tetragonal lead titanate
functional: B3LYP
theoretical minimum direct band gap: 4.409 eV

LaHfNO2 (space group Pmma), under 12 GPa pressure
functional: DFT-PBEsol
theoretical minimum direct band gap: 1.260 eV
lab value: LaHfNO2 (Pnma) at ambient pressure: band gap = 3.35 eV

cubic perovskite calcium zirconate
functional: DFT-r2SCAN
theoretical minimum direct band gap: 4.219 eV

HfPtS4 (space group P2/m)
functional: GW (G0W0@PBE)
theoretical minimum direct band gap: 1.563 eV

WTe2, sheet
functional: DFT-HSE06
theoretical minimum direct band gap: 1.672 eV

YScN2 (space group P-3m1)
functional: DFT-HSE06
remark: doubtful: the step to a band edge, which was taken from another method's bands, may not hold here
theoretical minimum direct band gap: 1.540 eV

Pb2SeTe (space group R-3m)
functional: DFT (LDA)
theoretical minimum direct band gap: 0.398 eV
lab value: PbSe0.5Te0.5 (alloy, Fm-3m): band gap = 0.3 eV (300 K, optical gap)

MoTeBr (space group F-43m)
functional: DFT (LDA)
theoretical minimum direct band gap: 0.341 eV

GaN (gallium nitride) (space group P63/mmc)
functional: HSE06@PBE
theoretical minimum direct band gap: 2.713 eV
lab value: GaN (P63mc): band gap = 3.4 eV (bulk)

cubic strontium titanate
functional: DFT-r2SCAN
theoretical minimum direct band gap: 2.647 eV
lab value: smallest direct gap = 3.75 eV (perovskite, ellipsometry)

Mg2HfSiO6 (space group R3), uniaxial strain ε = +1.2% along [0001]
functional: DFT-PBEsol
theoretical minimum direct band gap: 4.783 eV

CdZn2O3 (space group I-4m2), -0.75% biaxial strain in the (001) plane
functional: HSE06@PBE
theoretical minimum direct band gap: 1.719 eV

HfWO5 (space group I4mm), under 20 GPa pressure
functional: DFT-PBEsol
theoretical minimum direct band gap: 1.469 eV

In3AlSbAs3 (space group Pmm2)
functional: MS2
theoretical minimum direct band gap: 0.196 eV

HfSiO4 (hafnium silicate) (space group R-3m), (0001) biaxial strain, ε = +1.5%
functional: GW (G0W0@PBE)
theoretical minimum direct band gap: 6.955 eV

wurtzite magnesium selenide
functional: GW (G0W0@PBE)
theoretical minimum direct band gap: 3.930 eV
lab value: MgSe (zinc blende, F-43m): band gap = 4.05 eV (300 K)